| Compound | Space group | System | Theory | Remark | Theoretical E_g (direct) [eV] | expt. |
|---|---|---|---|---|---|---|
| neighborite (MgNaF₃) | - | +1.5% biaxial strain in the (001) plane | PBEsol0 | - | 9.877 | - |
| SnS | - | 2D form | GGA-PBEsol | - | 1.284 | - |
| InAl3O6 | C2/m | - | vdW-DF2 | - | 2.814 | - |
| B4SbAs3 | P-43m | - | HSE | - | 1.824 | - |
| Ta₂InLuO₈ | P2 | +1.5% biaxial strain in the (001) plane | HSE06@PBE | - | 5.530 | - |
| YGaSb₂ | P3m1 | - | GW (G0W0 from PBE) | - | 0.588 | - |
| Zn₃As₂S₂Cl₈ | C2/m | at 4 GPa | HSE06@PBE | - | 3.549 | - |
| ferroelectric orthorhombic ZrO₂ | - | +2% biaxial strain in the (100) plane | GW (G0W0 from PBE) | - | 5.420 | unstrained ZrO2 (monoclinic, P21/c): smallest direct gap 5.3 eV (electron energy loss spectroscopy) |
| PbSnO₃ | Amm2 | -3.6% biaxial strain in the (001) plane, other dimensions held | GGA-PBEsol | - | 3.088 | unstrained PbSnO3 (Fd-3m): band gap 2.8 eV (powder, UV-vis diffuse reflectance) |
| GaS | P-6m2 | on the lattice of GaSe | GLLB-SC | - | 1.772 | unstrained GaS (P63/mmc): smallest direct gap 2.8 eV (298 K, approximate one-photon absorption edge) |
| ordered Hf₀.₂₅Ti₀.₂₅Zr₀.₅O₂ | P1̄ | -3% biaxial strain in the (001) plane | HSE | - | 4.101 | - |
| vacancy-ordered double perovskite PdRb₂I₆ | - | - | r²SCAN | doubtful: the gap is so narrow that the bands may be crossed or inverted | 0.080 | - |